Simulation summary

| Formula | Space group | System | Method | Remark | Result | measured |
|---|---|---|---|---|---|---|
| Hf3Zr2N5 | Immm | -1% biaxial strain in the (100) plane | DFT (PBE) | - | density of states within about 0.2 eV of the Fermi level 0.296 states/eV per atom; energy relative to the unstrained cell 3.886 meV/atom; mean in-plane stress, positive in tension -5.250 GPa | - |
| PtPd2NiGe4 | Pm, monoclinic | +1% biaxial strain in the (001) plane | DFT (PBE) | - | density of states within about 0.2 eV of the Fermi level 0.310 states/eV per atom; energy relative to the unstrained cell 1.662 meV/atom; mean in-plane stress, positive in tension 1.680 GPa | - |
| Hg3Se2Te | P-3m1, trigonal | - | DFT (PBEsol) | doubtful | density of states within about 0.2 eV of the Fermi level 0.481 states/eV per atom | - |
| ScRuGe | P-62m, hexagonal | -1.2% biaxial strain in the (0001) plane | DFT (PBE) | - | density of states within about 0.2 eV of the Fermi level 0.340 states/eV per atom | - |
| La3Tl | Pm-3m, cubic | - | MS2 | - | density of states within about 0.2 eV of the Fermi level 1.362 states/eV per atom; mean Fermi velocity 2.901 10⁵ m/s | - |
| Zr2Rh4AlSb | R-3m, rhombohedral | - | DFT (PBE) | - | density of states within about 0.2 eV of the Fermi level 0.414 states/eV per atom | - |
| KGdIr2S6 | P4/mmm, tetragonal | - | PBEsol+U | - | density of states within about 0.2 eV of the Fermi level 0.788 states/eV per atom; spin polarisation near the Fermi level -0.80 % | - |
| B2 CuTi | Pm-3m, cubic | - | DFT-LDA | - | density of states within about 0.2 eV of the Fermi level 1.456 states/eV per atom; mean Fermi velocity 2.261 10⁵ m/s; spin polarisation near the Fermi level 1.76 %; largest spin moment on one atom 0.363 μB | - |
| La2RuAlO6 | P4/mmm, tetragonal | at 4 GPa | r2SCAN meta-GGA | - | density of states within about 0.2 eV of the Fermi level 0.216 states/eV per atom; spin polarisation near the Fermi level -23.43 % | - |
| RuCuAl4 | I422, tetragonal | +1% uniaxial strain along [110] | optB88-vdW | - | density of states within about 0.2 eV of the Fermi level 0.516 states/eV per atom; energy relative to the unstrained cell 0.762 meV/atom; uniaxial stress, positive in tension 1.463 GPa | - |
| Ni3TeP3Cl3 | R3 | +0.8% uniaxial strain along [0001] | DFT-LDA | - | density of states within about 0.2 eV of the Fermi level 0.612 states/eV per atom; energy relative to the unstrained cell 0.126 meV/atom; uniaxial stress, positive in tension 0.234 GPa | - |
| CoRh | Cmcm, orthorhombic | - | DFT (PBEsol) | not the ground state | density of states within about 0.2 eV of the Fermi level 1.470 states/eV per atom; mean Fermi velocity 2.072 10⁵ m/s; spin polarisation near the Fermi level 12.35 %; shear modulus (Hill average) 103.3 GPa; Young's modulus (Hill average) 269.9 GPa; largest spin moment on one atom 1.720 μB | - |
| HfTi2NiSi4 | Pm, monoclinic | -1% biaxial strain in the (010) plane | DFT (PBE) | - | density of states within about 0.2 eV of the Fermi level 0.528 states/eV per atom | - |
| CdGe2SnO5 | P3m1 | - | LDA+U | - | density of states within about 0.2 eV of the Fermi level 0.092 states/eV per atom | - |
| B2 AuZn | Pm-3m, cubic | - | MS2 | - | density of states within about 0.2 eV of the Fermi level 0.230 states/eV per atom; mean Fermi velocity 14.83 10⁵ m/s | - |
| CaCuP | P63/mmc | +1.5% uniaxial strain along [0001] | r2SCAN meta-GGA | - | density of states within about 0.2 eV of the Fermi level 0.125 states/eV per atom; energy relative to the unstrained cell 1.266 meV/atom; uniaxial stress, positive in tension 1.423 GPa | - |
| TiCoNi2Al2 | Amm2, orthorhombic | +0.8% uniaxial strain along [010] | r2SCAN meta-GGA | - | density of states within about 0.2 eV of the Fermi level 0.620 states/eV per atom; energy relative to the unstrained cell 0.529 meV/atom; uniaxial stress, positive in tension 1.683 GPa | - |
| RuCoNiSi6 | P3m1, trigonal | +5.4% shear strain between [1-100] and [11-20] | DFT (PBE) | - | density of states within about 0.2 eV of the Fermi level 0.373 states/eV per atom; energy relative to the unstrained cell 6.430 meV/atom; shear stress 2.539 GPa | - |
| NiAuSn2 | P-3m1, trigonal | on the lattice of PtAuSn2 | r2SCAN meta-GGA | - | density of states within about 0.2 eV of the Fermi level 0.469 states/eV per atom; mean Fermi velocity 7.154 10⁵ m/s | - |
| Al3NSb2 | Immm, orthorhombic | - | DFT-LDA | - | density of states within about 0.2 eV of the Fermi level 0.285 states/eV per atom | - |
| Cr4C3N | Pm-3m, cubic | on the lattice of Nb4C3N | DFT-LDA | - | density of states within about 0.2 eV of the Fermi level 0.583 states/eV per atom; spin polarisation near the Fermi level 47.48 %; largest spin moment on one atom 2.094 μB | - |
| PtCu3Sn4 | P2/m, monoclinic | -1% biaxial strain in the (010) plane | r²SCAN+SOC | doubtful | density of states within about 0.2 eV of the Fermi level 0.327 states/eV per atom | - |
| InMnO3 | P63/mmc | -2.4% biaxial strain in the (0001) plane, other dimensions held | DFT (PBEsol) | not the ground state | density of states within about 0.2 eV of the Fermi level 0.145 states/eV per atom; spin polarisation near the Fermi level -34.67 %; largest spin moment on one atom 3.235 μB; energy relative to the unstrained cell 19.41 meV/atom; mean in-plane stress, positive in tension -11.24 GPa | unstrained InMnO3 (hexagonal manganite, P63cm): ordered moment 3.25 μB (for Mn, 1.5 K, neutron powder diffraction) |
| HfTi2N3 | Immm, orthorhombic | +2.4% uniaxial strain along [100] | rev-vdW-DF2 | - | density of states within about 0.2 eV of the Fermi level 0.421 states/eV per atom | - |
| V2O5 | Cmmm | - | DFT (PBE) | - | density of states within about 0.2 eV of the Fermi level 0.191 states/eV per atom | - |
| LiMo3O4 | Cmmm, orthorhombic | at 20 GPa | LAK | - | density of states within about 0.2 eV of the Fermi level 0.442 states/eV per atom | - |
| ZrTiGe2Si2 | F222 | -0.75% biaxial strain in the (001) plane | DFT (PBEsol) | - | density of states within about 0.2 eV of the Fermi level 0.362 states/eV per atom; energy relative to the unstrained cell 1.721 meV/atom; mean in-plane stress, positive in tension -2.303 GPa | - |
| CuRuIrNi | F-43m | - | DFT (PBEsol) | doubtful | density of states within about 0.2 eV of the Fermi level 1.207 states/eV per atom | - |
| ZrTi2N3 | Immm, orthorhombic | +0.5% biaxial strain in the (001) plane | r2SCAN meta-GGA | - | density of states within about 0.2 eV of the Fermi level 0.417 states/eV per atom; energy relative to the unstrained cell 0.943 meV/atom; mean in-plane stress, positive in tension 2.871 GPa | - |
| Hf3Zr2C2N3 | Cm | - | DFT (PBE) | - | density of states within about 0.2 eV of the Fermi level 0.238 states/eV per atom | - |
| RuNiAl2 | P4/mmm, tetragonal | - | TPSS | - | density of states within about 0.2 eV of the Fermi level 0.344 states/eV per atom; mean Fermi velocity 5.358 10⁵ m/s | - |
| CrMoC2 | R-3m, rhombohedral | -2% biaxial strain in the (0001) plane | DFT (PBE) | - | density of states within about 0.2 eV of the Fermi level 0.560 states/eV per atom; mean Fermi velocity 3.421 10⁵ m/s; spin polarisation near the Fermi level 36.15 %; largest spin moment on one atom 1.802 μB; energy relative to the unstrained cell 12.02 meV/atom; mean in-plane stress, positive in tension -10.05 GPa | - |